DFT results

Crystal  Symmetry  System  Method  Remark  Result  observed
SrPbPBr  Pmm2  -  evGW0@r²SCAN  -  optical absorption threshold at 10 per micron 2.663 eV; 589 nm reflectivity 20.76 %; index of refraction at 589 nm 2.674; extinction coefficient k at 589 nm 0.002; index of refraction at 193 nm 1.348; extinction coefficient k at 193 nm 1.716  -
Ti6GaSn  No. 25  -  r²SCAN  -  near-Fermi-level density of states (DOS, window half-width ≈ 0.2 eV) 0.871 states/eV per atom  -
HfPdFeGa  No. 216  -  r²SCAN  not the ground state  density ρ 11.23 g/cm^3; average nearest-neighbour interatomic distance 2.701 Å; cell parameter a 6.238 Å; average distance from the Fe site to its 8 nearest neighbors 2.701 Å  -
rock-salt ZrS  Fm-3m  -  GGA-PBEsol  -  cell volume per atom 17.2 Å3/atom  ZrS (P4/nmm): volume = 19.88 Å³/atom (diffraction)
C18H4Cl4N4S4  No. 2  -  DD-RSH-CAM  -  calculated Eg (direct) 2.816 eV  -
Hf5P4  I4/m  -  r²SCAN  -  density ρ 8.983 g/cm^3; average nearest-neighbour interatomic distance 2.569 Å; cell parameter a 10.26 Å; lattice parameter c 3.573 Å; average distance from the P site to its 6 nearest neighbors 2.638 Å  -
Sn2PSe2  No. 166  -  LDA  doubtful: it includes the strain energy of another functional's geometry  formation energy from the elements -0.26 eV/atom  -
CuIn6Sb2  No. 190  -  PET-OMAD-S (machine-learned potential)  -  formation energy from the elements 0.07 eV/atom  -
GeTe2  No. 14  using the SiTe2 cell parameters  r²SCAN+D3(BJ)  -  average nearest-neighbour interatomic distance 2.591 Å; average distance from the Ge site to its 4 nearest neighbors 2.598 Å  -
C18H8B2N4O4  P-1  at 3 GPa  rVV10  -  calculated band gap 0.30 eV  -
KrF3  P21/c  at 0.5 GPa  r²SCAN+D4  -  calculated Eg (direct) 3.056 eV  -
Ir2AgRu4  Imm2  -  GGA-PBEsol  -  formation energy from the elements 0.19 eV/atom  -
MoIrCu2Al2  No. 42  -  r²SCAN  -  cell volume per atom 13.8 Å3/atom  -
Hf3Si2  P4/mbm  -  HSE06  -  cell volume per atom 18.1 Å3/atom  -
YLuO3  No. 62  biaxially strained by +3% in the (100) plane, cell otherwise fixed  HSE06  -  calculated band gap 5.64 eV  -
InF3  R-3c  -  r²SCAN  -  electron band mass 0.50 m_e  -
La6FeCoC8  No. 2  -  r²SCAN  -  cell volume per atom 17.0 Å3/atom  -
In3Y4BN8  No. 156  under an applied pressure of 2.5 GPa  HSE06  -  electron band mass 0.16 m_e  -
Ti6Y2N  P-3m1  at 1.5 GPa  HSE06  -  calculated band gap 0.00 eV  -
CsY2TlTe4  P-6m2  -  r²SCAN  -  electron band mass 0.56 m_e  -
Zn4SSePo2  No. 121  uniaxially strained by +1% along [110]  HSE06  -  calculated band gap 0.93 eV  -
BaMg2Si2O7  C2/c  -  GGA-PBEsol  without LO-TO splitting  highest Γ-point phonon frequency 1013 1/cm  -
Cu2InGaTe4  No. 42  -  r²SCAN  -  cell parameter a 8.683 Å; b 8.689 Å; lattice parameter c 12.21 Å; density ρ 5.928 g/cm^3; average nearest-neighbour interatomic distance 2.618 Å  -
GaAl3SbPAs2  No. 44  50% unlike-species pairs, Imm2 ordering  HSE06  -  cell volume per atom 23.8 Å3/atom  -